{"compound": "In2GaAlS6", "space_group": "P-6m2", "system": "at 1 GPa", "method": "GW (G0W0@PBE)", "remark": "doubtful: the step to a band edge, which was taken from another method's bands, may not hold here", "calculated minimum direct band gap [eV]": 1.006}
{"compound": "rhombohedral BaSrNF", "space_group": "R3m", "method": "HSE06@PBE", "calculated minimum direct band gap [eV]": 2.645}
{"compound": "tetragonal HfZrO4", "space_group": "I-4m2", "method": "DFT-LDA", "calculated minimum direct band gap [eV]": 4.186}
{"compound": "CdI2-type HfSe2", "method": "DFT-LDA", "remark": "doubtful: the gap is so narrow that the bands may be crossed or inverted", "calculated minimum direct band gap [eV]": 1.175, "expt.": "smallest direct gap = 2.02 eV (1T, reflectivity)"}